Pd₂Mg₃Ca₂ in C2/m, under biaxial strain of +1% in the (001) plane by PBEsol (remark: without LO-TO splitting) => maximum zone-center phonon frequency (no LO-TO splitting) 277 cm^-1
CuSrO₆I in P312 by PBEsol+SOC => total magnetic moment per atom 0.22 Bohr magnetons per atom
CdCN2 in I-4m2 by PET-OMat-S (machine-learned potential) => heat of formation 0.02 eV atom⁻¹
ordered Zr₀.₅Hf₁.₅Ta in P4/mmm by rev-vdW-DF2 => average DOS within approximately ±0.2 eV of the Fermi level 1.729 states/eV per atom
MgSrAsBr in P4/nmm, using the BaMgAsBr cell parameters by HSE06 => computed smallest direct gap 1.937 eV
CdAg₂SiTe₄ in I4̄2m by r2SCAN => atomic volume 31.6 Å³/atom
TiLa₂O₅ in Cmcm by PBEsol => directionally averaged hole effective mass (harmonic mean) 1.773 m₀
Au₂Sr in Fd3̄m by PBEsol => computed band gap Eg 0.00 eV
Au2Ga in P63/mmc by PBEsol => heat of formation -0.11 eV atom⁻¹
Ti₃Si₄ in I4/mmm, using the W₃Si₄ cell parameters by r2SCAN+rVV10+SOC => average DOS within approximately ±0.2 eV of the Fermi level 0.779 states/eV per atom
tetragonal Cu₃AsS₄, uniaxial strain ε = +3% along [100] by HSE06 (remark: doubtful) => computed smallest direct gap 1.197 eV; vs observed: unstrained Cu3AsS4 (I-42m): band gap = 1.2 eV
SnSrLa₂O₆ in R3̄ by LDA => directionally averaged hole effective mass (harmonic mean) 1.154 m₀, shear modulus (VRH average) 48.92 GPa, polycrystalline Young's modulus (Hill) 126.8 GPa, C11 221.4 GPa, C12 102.9 GPa
V in Im-3m by PBEsol => atomic volume 13.0 Å³/atom; vs observed: volume = 13.88 Å³/atom (diffraction)
AlGaNP in P3m1, P = 4.5 GPa by r2SCAN => relative volume variation -3.622 %
Sn₅SiC₆ in Cm by HSE06 => heat of formation 0.89 eV atom⁻¹
WN₂ in Fd3̄m, under biaxial strain of +1.2% in the (001) plane by r2SCAN => atomic volume 26.0 Å³/atom; vs observed: unstrained WN2 (R-3m): volume = 13.18 Å³/atom (diffraction)